According to PBEsol, hexagonal Lu3Au5 intermetallic (P-62m) has a Debye characteristic temperature from elastic data of 203.6 K. According to PBEsol, the (110) surface plane of tetragonal tin telluride (SnTe3) (P4/mmm) (9.4 Å film) has a density of states within about 0.2 eV of the Fermi energy of 0.422 states/eV per atom. According to r2SCAN+SOC, tetragonal WCu4Al3 intermetallic (P4/mmm) has a density of states within about 0.2 eV of the Fermi energy of 0.223 states/eV per atom. At the HSE06 level, rhombohedral BaPdLiZn intermetallic (R3m) shows a density of states within about 0.4 eV of the Fermi energy of 0.482 states/eV per atom. According to LDA+U, a Cr_Li center in cubic lithium oxide (Li2O) (Fm-3m) (1 in 32) has a net spin magnetization integrated over the cell of 5 μB and a largest atomic spin magnetic moment of 4.033 μB. At the HSE06 level, a neutral V_Ni center (next to 10 Ni) in monoclinic hafnium nickel phosphide (HfNi11P) (C2/m) (26-atom cell, from the pure elements) (remark: doubtful: it includes the strain energy of another functional's geometry) shows a defect formation energy of -3.05 eV. According to r2SCAN, tetragonal Zr4Au3In intermetallic (P4/mmm) has a unit-cell edge length a of 4.376 Å and a cell parameter along the c axis of 8.369 Å. According to PET-OMat-S (machine-learned potential), a neutral V_Si center in monoclinic AlSrSiN3 (P2_1) (48-atom cell, from the pure elements) has a defect formation energy of 10.28 eV. At the HSE06 level, orthorhombic FeYO3 (Pnma) (remark: doubtful: the run may have ended in a false, metastable or unconverged electronic or spin state) shows a largest atomic spin magnetic moment of 2.708 μB. At the r2SCAN level, a Sb_Zn center (site 4 of 5) in trigonal magnesium mercury zinc sulfide (MgHg2Zn5S8) (P3m1) (1 in 15) shows a unit-cell edge length a of 3.936 Å, a cell parameter along the c axis of 26.09 Å, a mean dopant–neighbour distance over the 4 closest atoms of 2.754 Å and a per-atom volume change ΔV/V0 of 2.072 %. At the r2SCAN level, monoclinic V2Al3 intermetallic (C2/m) shows a unit-cell edge length a of 9.146 Å, a unit-cell edge length b of 3.379 Å, a cell parameter along the c axis of 6.425 Å and a conventional-cell β of 133.8 °. At the r2SCAN level, a neutral Ag vacancy (site 4 of 7) in MgAg14Al (Amm2) (32-atom cell) (remark: doubtful) shows a density of states within about 0.4 eV of the Fermi energy of 0.292 states/eV per atom. According to HSEsol, a neutral Fe-on-Ge antisite (6-fold site) in CuFe2Ge2 (Pmma) (30-atom cell) has a density of states within about 0.4 eV of the Fermi energy of 0.280 states/eV per atom, a spin polarization near the Fermi level of -23.64 %, a net spin magnetization integrated over the cell of 33.22 μB and a largest atomic spin magnetic moment of 3.349 μB. At the SOGGA level, a neutral Sb-on-Ga antisite (site 5 of 5) in Ga5Al3As2Sb6 (Pm) (32-atom cell, from the pure elements) (remark: doubtful) shows a defect formation energy of 1.28 eV. At the r2SCAN+SOC level, a neutral V_Ag center in cubic ScAgZn2 intermetallic (Fm-3m) (32-atom cell) shows a density of states within about 0.4 eV of the Fermi energy of 0.415 states/eV per atom. At the PBEsol level, monoclinic Pb2SnGe2Si (Cm) shows an atomic volume of 29.5 A^3/atom. According to HSE12, the (010) surface of InGa3AlP5 (Cm) (3.9 Å film) has a calculated smallest direct gap of 2.962 eV. According to PBEsol, CaMnIrGe2 (I-4m2) has a density of states within about 0.4 eV of the Fermi energy of 0.450 states/eV per atom, a spin polarization near the Fermi level of -21.57 %, a polycrystalline shear modulus in the Voigt-Reuss-Hill approximation of 59.68 GPa, a Young's modulus (Voigt–Reuss–Hill average) of 152.6 GPa, a single-crystal elastic constant C11 of 187.5 GPa and a single-crystal elastic constant C12 of 74.02 GPa. According to HSE06, a Pb_Cu center (site 1 of 2) in monoclinic copper gallium aluminum oxide (Cu4Ga3AlO8) (P2/m) (1 in 8) (remark: doubtful) has a calculated largest Eg near the Fermi energy of 0.900 eV. At the r2SCAN level, a (110)-oriented film of V2MoMn intermetallic (about 8 Å thick, with Co for the outermost Mn) shows a work function φ of 4.68 eV. At the MACE-MPA-0 (machine-learned potential) level, Hf2Rh (Fd-3m) shows a heat of formation of -0.62 eV/atom. Experimentally, it has a formation enthalpy of -201 kJ/mol (give or take 0.016). At the r2SCAN level, hexagonal cesium scandium sulfide (CsScS2) (P6_3/mmc) shows an electron effective mass of 0.58 m_e. At the PBEsol level, the (100) surface plane of tetragonal Ti4CoCu3 intermetallic (I4mm) (4.3 Å film) shows a work function φ of 4.16 eV. According to r2SCAN, a neutral V_P center (site 1 of 4) in orthorhombic indium gallium phosphide (InGa6P7) (Imm2) (28-atom cell) has an average outward relaxation of the first-neighbor shell around the defect of -0.172 Å and a maximum host-atom displacement of 0.436 Å.